Calculated properties

According to GW (G₀W₀@PBE), tetragonal PbTiO3 (P4mm) (+1.2% biaxial strain in the (100) plane) has a theoretical band gap of 3.26 eV.
According to DFT (PBEsol), Ba2TiSnO6 (Pmm2) has a theoretical band gap of 2.04 eV.
According to r2SCAN+rVV10, a sheet of CdBr2 has a theoretical band gap of 4.03 eV.
Experimentally, B (phase not stated) has a band gap of 1.5 eV (approximate). At the GW (G₀W₀@PBE) level, alpha-rhombohedral B shows a theoretical band gap of 2.05 eV.
According to GFN1-xTB (tight binding), PbSi3C2Ge2 (Cmm2) (uniaxially strained by -3% along [001]) has a theoretical band gap of 0.00 eV.
Measurements on RuGe (P213) find a band gap of 0.15 eV (B20 cubic, ceramic, electrical resistivity). According to HSE06@PBE, B20 RuGe (P213) has a theoretical band gap of 0.37 eV.
According to DFT (PBEsol), Nb2GaC MAX phase (constrained to the Nb2AlC lattice) has a theoretical band gap of 0.00 eV.
Experiment gives Ga2AlN3 (alloy, P63mc) a band gap of 4.09 eV (film, photoluminescence peak). At the GW (G₀W₀@PBE) level, Ga2AlN3 (P3m1) shows a theoretical band gap of 3.38 eV.
At the DFT (PBE) level, Ba2ZnBiSb (Ima2) (+2.4% equibiaxial strain in (100)) shows a theoretical band gap of 0.30 eV.
At the HSE06@PBE level, lead-tin yellow type I (Pb2SnO4) (P4_2/mbc) (under an applied pressure of 6 GPa) shows a theoretical band gap of 2.89 eV.
According to PBE+D3, Cs4As3Cl3 (Cm) (-1% equibiaxial strain in (001)) has a theoretical band gap of 0.37 eV.
At the DFT (PBEsol) level, SrCaZr2O6 (I-42m) shows a theoretical band gap of 3.77 eV.
According to WC, In2GeSiO7 (Cm) has a theoretical band gap of 2.29 eV.
According to r2SCAN+D3(BJ), Ge2SiC (P-6m2) (under an applied pressure of 1 GPa) has a theoretical band gap of 0.00 eV.
At the revTPSS level, Hf3TiO8 (I-42m) shows a theoretical band gap of 3.57 eV.
According to DFT (PBEsol), GdLuO3 (P3m1) has a theoretical band gap of 3.31 eV.
According to DFT (PBE), hexagonal MnNiGe (uniaxially strained by -3% along [1-100]) has a theoretical band gap of 0.00 eV.
At the WC level, Au2BiScO4 (P-3m1) (-0.75% equibiaxial strain in (0001)) shows a theoretical band gap of 1.13 eV.
According to PBE0, InAl4Sb5 (R3m) (under an applied pressure of 1 GPa) has a theoretical band gap of 2.17 eV.
According to LDA+SOC, Cu3Mg2CdSb4 (P-42m) has a theoretical band gap of 0.00 eV.
At the DFT (PBEsol) level, TaVCN (P31m) (uniaxially strained by +1.5% along [11-20]) shows a theoretical band gap of 0.00 eV.
According to HSEsol, HfWO5 (I4mm) (under an applied pressure of 20 GPa) has a theoretical band gap of 2.81 eV.
According to DFT-LDA, AlB2N3 (C2/m) has a theoretical band gap of 2.87 eV.
Experimentally, GeSe (orthorhombic, Pnma) has a band gap of 1.14 eV (single crystal). According to PW91, rhombohedral GeSe has a theoretical band gap of 0.45 eV.
According to DFT (PBE), Ti2Al3 (R-3m) (constrained to the Co2Al3 lattice) has a theoretical band gap of 0.00 eV.
According to PBE0, PbSnP2 (R3m) has a theoretical band gap of 1.51 eV.
At the PW91 level, LaGa2Al2 (I4/mmm) shows a theoretical band gap of 0.00 eV.
At the r2SCAN meta-GGA level, NbMo2CN2 (P3m1) (under +1.5% shear between [0001] and [11-20]) shows a theoretical band gap of 0.00 eV.
At the HSE03 level, Sc2S2Se (P-3m1) shows a theoretical band gap of 1.61 eV.
According to DFT (PBE), InAl3O6 (Cm) (+0.5% equibiaxial strain in (001)) has a theoretical band gap of 3.05 eV.
According to AM05, Ti2TaNi6Pt3 (Pmm2) has a theoretical band gap of 0.00 eV.
According to HSE06@PBE, a 2D sheet of BiSb3Se3Te3 (isotropic in-plane strain of +1.2%) has a theoretical band gap of 0.94 eV.